rock-salt magnesium telluride | SCAN | average volume per atom 26.2 Å3/atom [experiment: MgTe (P63mc): volume = 33.00 Å³/atom (diffraction)]
NiNb$_{3}$Ta$_{2}$ [R-3m] | HSE12 | average volume per atom 17.0 Å3/atom
C40 tantalum disilicide [P6$_{4}$22] | HSE06 | average volume per atom 14.4 Å3/atom [experiment: volume = 14.47 Å³/atom (diffraction)]
Hf$_{3}$Ba$_{3}$AsP$_{5}$ [Cm] | r2SCAN+rVV10 | average volume per atom 24.6 Å3/atom
CrNb$_{3}$ [Fm-3m] | r2SCAN | average volume per atom 16.2 Å3/atom
silver aluminium telluride (AgAlTe$_{2}$) [Pmn2$_{1}$] | HSE06 | average volume per atom 31.2 Å3/atom [experiment: AgAlTe2 (I-42d): volume = 29.31 Å³/atom (diffraction)]
Cd$_{3}$S$_{2}$Te [P3m1] | PBEsol | average volume per atom 27.6 Å3/atom
Sr$_{6}$Se$_{2}$Te$_{3}$S [Cm] | HSE06 | average volume per atom 33.5 Å3/atom